compound  space group  case  functional  remark  theoretical bandgap energy [eV]  expt.
gallium arsenide GaAs  P6₃/mmc  at 4 GPa  SCAN  -  0.00  GaAs (phase not stated) at ambient pressure: band gap = 1.4 eV (direct, absorption edge)
iron selenide FeSe  P4/nmm  +3% uniaxial strain along [110], other dimensions held  rev-vdW-DF2  doubtful  0.00  -
GeSn₂  I4̄m2  -  PBEsol  -  0.00  -
Al₂PSb  P4/mmm  at 6 GPa  PBE  -  0.00  -
SbAlSe₂Te  R3m  -  PBE+D3(BJ)  -  0.28  -
GaSnSbTe₄  -  2D sheet  HSE06  doubtful: so small a gap may close between the k-points  0.10  -
cadmium lead oxide CdPb₃O₄  -  2D sheet, +1.6% biaxial strain in its plane  LDA  -  1.44  -
ZrSiC₂  P3m1  -  rSCAN  -  1.39  -
Mo₂S₃Se  P3m1  +1% uniaxial strain along [1-100]  rev-vdW-DF2  -  0.64  Mo2S3Se (alloy, P63/mmc): optical gap = 1.79 eV (1 layer, photoluminescence)
In2GaAlN4  Pm  +2% uniaxial strain along [001], other dimensions held  HSE06@PBE  -  1.63  -
lanthanum iron hafnium sulfide La₂FeHfS₆  Fm3̄m  -  HSEsol  -  1.40  -
AlInGa4N6  Cm  -  AM05  -  1.59  -